DFT results

GGA-PBEsol gives half-Heusler ZrCoSb (F-43m) a bulk modulus of 150 GPa. When ZrCoSb (F-43m) is measured, the bulk modulus is 135 GPa.

PW91 predicts that 3C-carborundum (F4̄3m, #216) (at 20 GPa) has a hole mass (harmonic mean over directions) of 0.530 m_e. In the lab, SiC (3C, F-43m) at ambient pressure shows a hole mass of 0.45 m_e.

HSE06 hybrid DFT predicts that halite (common salt) (-1.5% (001) biaxial strain) has a calculated band gap of 6.70 eV. When unstrained NaCl (NaCl structure, Fm-3m) is measured, the band gap is 8.5 eV (approximate value).

r2SCAN meta-GGA gives Ga2AlAs3 (I-4m2) (+0.75% uniaxial strain along [100]) a mean electron effective mass of 0.08 m_e.

GFN1-xTB (tight binding) gives zinc blende beryllium telluride (+1.6% (001) biaxial strain) an energy relative to the unstrained cell of 5.070 meV/atom and a mean in-plane stress, positive in tension of 2.324 GPa.

PBE0 gives cubic yttrium platinum antimonide (F4̄3m, #216) a calculated smallest direct gap of 1.426 eV. As measured, it has a band gap of 0.16 eV (high-temperature resistivity).

GGA-PBEsol predicts that cubic indium monophosphide (F4̄3m, #216) (uniaxial [001] strain of -1.5%) has a mean electron effective mass of 0.05 m_e. In experiments on unstrained InP (F-43m), the electron mass is 0.078 m_e (298 K).

GGA-PBEsol predicts that trigonal intermetallic NiRuAl (P3m1, #156) (remark: doubtful: the k-mesh, or the interpolation on it, may be too coarse) has a phonon-limited resistivity at 300 K of 38.0 μΩ cm.

PET-OMAD-S (machine-learned potential) gives LiBO2 (I-42d) (+0.75% biaxial strain in the (001) plane) an energy relative to the unstrained cell of 0.588 meV/atom and a mean in-plane stress, positive in tension of 1.754 GPa.

PET-MAD-S 1.6 (machine-learned potential) predicts that Ni3Sn2P2 (R-3m) has a bulk modulus of 100 GPa.

PET-MAD-S 1.6+D3(BJ) (machine-learned potential) predicts that tetragonal B₃N₂As (I4̄m2, #119) (uniaxial [100] strain of -2%) has a volume of 7.9 Å³/atom.

GGA-PBEsol predicts that fcc elemental potassium has a density of 0.913 g/cm³, a mean distance to the nearest neighbour of 4.650 Å, a lattice constant a of 6.576 Å and a mean distance from the K site to its 12 nearest neighbours of 4.650 Å. Experimentally, K (cubic, Im-3m) has a density of 862 kg/m³ (298 K).

GGA-PBEsol gives hexagonal tungsten monocarbide (under biaxial strain of +2.25% in the (101̄0) plane, other dimensions fixed) a phonon-limited resistivity at 300 K of 13.8 μΩ cm. Experimentally, unstrained WC (WC type, P-6m2) has a resistivity of 19.2 μΩ cm.

GGA-PBEsol predicts that rock-salt ZrC (Fm-3m) (-1.5% biaxial strain in the (001) plane) has a density of 6.899 g/cm³, a mean distance to the nearest neighbour of 2.299 Å, a shortest distance from C to its first shell of neighbours of 2.299 Å, a longest distance from C to its first shell of neighbours of 2.350 Å and a strain normal to the (001) plane of 0.655 %. Experiment gives unstrained ZrC (Fm-3m) a density of 6730 kg/m³.

r2SCAN meta-GGA predicts that hexagonal Mo₂SiP (P6̄m2, #187) has a bulk modulus of 218 GPa.

DFT-LDA gives CdCl2 (Pnnm) a shear modulus (Hill average) of 13.50 GPa, a Young's modulus (Hill average) of 36.80 GPa, a Poisson's ratio (Hill average) of 0.363, a longitudinal speed of sound in a polycrystal of 3.808 km/s and a transverse speed of sound in a polycrystal of 1.767 km/s.

GGA-PBEsol gives cubic zinc monoxide (F4̄3m, #216) (at 12 GPa) an elastic constant C44 of 49.30 GPa, a Poisson's ratio (Hill average) of 0.434, a longitudinal speed of sound in a polycrystal of 6.186 km/s, a transverse speed of sound in a polycrystal of 2.112 km/s and an elastic Debye temperature of 321.7 K. When ZnO (P63mc) at ambient pressure is measured, the Poisson's ratio is 0.345 (isotropic average of measured elastic constants), the transverse speed of sound is 2945 m/s (single crystal, thickness shear mode) and the Debye temperature is 416 K. When ZnO (zincite, P63mc) at ambient pressure is measured, the longitudinal speed of sound is 6.4 km/s.

GFN1-xTB (tight binding) predicts that omega-phase titanium (at 12 GPa) has a lowest optical phonon at the zone centre (negative if imaginary) of -79.09 cm⁻¹.

DFT-LDA predicts that tetragonal CaZnSbF (P4/nmm, #129) has a lowest optical phonon at the zone centre (negative if imaginary) of 46.79 cm⁻¹.

GGA-PBEsol predicts that trigonal B₂AlP₂Sb (P3m1, #156) has an elastic constant C33 of 257.8 GPa, an elastic constant C44 of 63.51 GPa, a Poisson's ratio (Hill average) of 0.223, a Vickers hardness (empirical estimate) of 10.98 GPa, a longitudinal speed of sound in a polycrystal of 7.267 km/s and a transverse speed of sound in a polycrystal of 4.339 km/s.

revPBE+D3(BJ)+SOC predicts that rhombohedral B₂PSb (R3m, #160) (+3% (0001) biaxial strain) has a volume of 15.1 Å³/atom.

GGA-PBEsol gives tetragonal titanium orthosilicate (I4̄m2, #119) (uniaxial [110] strain of +1.2%) (remark: without LO-TO splitting) a highest zone-center phonon frequency of 790 cm-1.

TPSS gives rhombohedral ordered Al₀.₅In₀.₅N (R3̄m, #166) (lattice parameters set to ScInN₂ values) a calculated smallest direct gap of 0.906 eV. As measured, Al0.5In0.5N (alloy, wurtzite, P63mc) has an optical gap of 2.56 eV (film, sputtered on sapphire, degenerate n-type 10^20-10^21 cm-3, Burstein-Moss shifted).

r2SCAN meta-GGA gives trigonal vanadium hemicarbide (P3̄m1, #164) a volume of 10.8 Å³/atom. When V2C (Pbcn) is measured, the volume is 10.99 Å³/atom (diffraction).

r2SCAN meta-GGA gives orthorhombic ordered W₀.₅Mo₀.₅C (Imm2, #44) a density of states within about 0.2 eV of the Fermi level of 0.168 states/eV per atom, a mean Fermi velocity of 5.543 10⁵ m/s, a Drude plasma energy (mean over directions) of 3.654 eV and a resistivity times mean free path, ρλ (mean over directions) of 21.19 10⁻¹⁶ Ω m².

r2SCAN meta-GGA predicts that Ti₂AlN MAX phase (-1.2% (0001) biaxial strain) has a volume of 12.8 Å³/atom.

DFT-LDA gives Zn2STe (P-4m2) (+3.6% biaxial strain in the (001) plane, other dimensions held) a hole mass (harmonic mean over directions) of 0.204 m_e, an energy relative to the unstrained cell of 25.39 meV/atom and a mean in-plane stress, positive in tension of 4.583 GPa.

revTPSS predicts that tetragonal InAl₂P₂As (I4̄m2, #119) (+1.5% (001) biaxial strain) has a calculated band gap of 1.52 eV.

GGA-PBE predicts that B2 PdCu (-2.4% (001) biaxial strain) has a resistivity times mean free path, ρλ (along c) of 10.33 10⁻¹⁶ Ω m², an energy relative to the unstrained cell of 3.459 meV/atom and a mean in-plane stress, positive in tension of -1.265 GPa.

GGA-PBEsol gives cubic strontium monoselenide (Fm3̄m, #225) (lattice parameters set to SrS values) a mean distance to the nearest neighbour of 2.984 Å and a mean distance from the Se site to its 6 nearest neighbours of 2.984 Å.

GGA-PBEsol predicts that tetragonal strontium acetylide (I4/mmm, #139) (uniaxial ε_[110] = +2%, ε⊥ = 0) has a calculated band gap of 1.47 eV.

GGA-PBE predicts that rock-salt CaO (Fm-3m) (+0.8% uniaxial strain along [111]) has a volume of 14.2 Å³/atom. As measured, unstrained CaO (Fm-3m) has a volume of 13.97 Å³/atom (293 K, diffraction).